With r2SCAN meta-GGA, we obtain for CuHg2BS4 (space group I-4) (+1.5% uniaxial strain along [100], other dimensions held) a ΔE vs. the undeformed cell of 1.503 meV/atom and a tension-positive uniaxial stress of 1.655 GPa.
Calculations on MgCdZnS$_{3}$ (space group R3m, no. 160) with GGA-PBEsol (remark: without LO-TO splitting) yield an ω$_{max}$(Γ) of 359 cm^-1.
Calculations on ordered Sc$_{0.75}$In$_{0.25}$N (space group I4/mmm, no. 139) (uniaxial strain ∥ [001]: -1%) with r2SCAN meta-GGA yield a ΔE vs. the undeformed cell of 1.221 meV/atom and a tension-positive uniaxial stress of -3.124 GPa.
Calculations on Pb$_{3}$SnSe$_{3}$S (space group Cm, no. 8) with GGA-PBEsol yield an E$_{form}$ of -0.52 eV/atom.
With HSE06 hybrid DFT, we obtain for Sr$_{4}$Ti$_{3}$O$_{10}$ (space group I4/mmm, no. 139) (-1.6% isotropic strain within the (110) plane) a calculated electronic band gap of 3.34 eV. Experimentally, Sr4Ti3O10 (I4/mmm) has a band gap of 3.39 eV (film, 49.3 nm, in the basal plane, ellipsometry and reflectivity).
Calculations on ScAlF6 (space group Fm-3m) with DD-RSH-CAM yield a calculated direct band gap of 14.76 eV.
Calculations on Ti3Zn2Si (space group P4/mmm) with HSE06 hybrid DFT yield a second-order elastic constant C$_{33}$ of 184.0 GPa, a second-order elastic constant C$_{44}$ of 98.78 GPa, a Voigt-Reuss-Hill Poisson ratio ν$_{VRH}$ of 0.307, a polycrystalline longitudinal sound velocity of 5.909 km/s, an aggregate shear-wave velocity V$_{S}$ of 3.121 km/s and a Debye temperature from elastic wave velocities of 421.2 K.
Calculations on 15R-ZnS (space group R3m) (-4.5% uniaxial strain along [1-100], other dimensions held) with PET-OMAD-S (machine-learned potential) yield a ΔE vs. the undeformed cell of 16.03 meV/atom and a tension-positive uniaxial stress of -5.975 GPa.
With r2SCAN meta-GGA, we obtain for Pb$_{6}$CdSe$_{7}$ (space group I4/mmm, no. 139) (+1% isotropic strain within the (110) plane) a calculated electronic band gap of 0.86 eV.
With GGA-PBEsol, we obtain for MnTlSn (space group I4mm) a total magnetic moment per atom of 1.21 μB per atom.
Calculations on Sn$_{2}$Ge$_{3}$S$_{2}$Te$_{3}$ (space group Cm, no. 8) (uniaxial strain ∥ [100]: +0.5%) with PET-MAD-S 1.6 (machine-learned potential) (remark: without LO-TO splitting) yield an ω$_{max}$(Γ) of 259 cm^-1.
With r2SCAN meta-GGA, we obtain for In$_{3}$Ga$_{3}$As$_{2}$P$_{4}$ (space group Pmm2, no. 25) (remark: without LO-TO splitting) an ω$_{max}$(Γ) of 356 cm^-1.